Computed values

compound, space group, case, experimental value, theory, remark, result
PtPd, I41/amd, -, -, SOGGA, -, formation energy from the elements -0.03 eV per atom
InAl₂P₂As, #119, -, -, GFN1-xTB (tight binding), -, lowest optical phonon frequency at Γ (imaginary shown as negative) 58.90 1/cm
ZrTa₂Ru, #99, -, -, DFT-HSE06, -, calculated band gap 0.00 eV
Ca4Zn3HgAs4, P1, -, -, PBE0, -, calculated band gap 1.53 eV
Cr₄N, #65, at 5 gigapascals, -, DFT-HSE06, without LO-TO splitting, top zone-centre optical mode 634 1/cm
Ta3WCo2, Fmm2, -1.5% biaxial strain in the (001) plane, -, r2SCAN+rVV10, -, volume per atom 14.6 Å^3/atom
Mg2Sc6CO, Fm-3m, -, -, DFT-PBEsol, doubtful, room-temperature resistivity 136.8 μΩ·cm
Ag, Fm-3m, -1% uniaxial strain along [110], unstrained Ag (Fm-3m): volume 16.87 Å³/atom (diffraction), DFT-PBEsol, -, volume per atom 16.6 Å^3/atom